Computed values

Within vdW-DF3-opt2, dolerophanite (Cu2O(SO4)) is found to have an average volume per atom of 12.0 Å³/atom. Measurements on it find a volume of 11.94 Å³/atom (diffraction).

Within HSEsol, trirutile ZnSb2O6 is found to have an average volume per atom of 11.0 Å³/atom. Experiment gives it a volume of 11.19 Å³/atom (diffraction).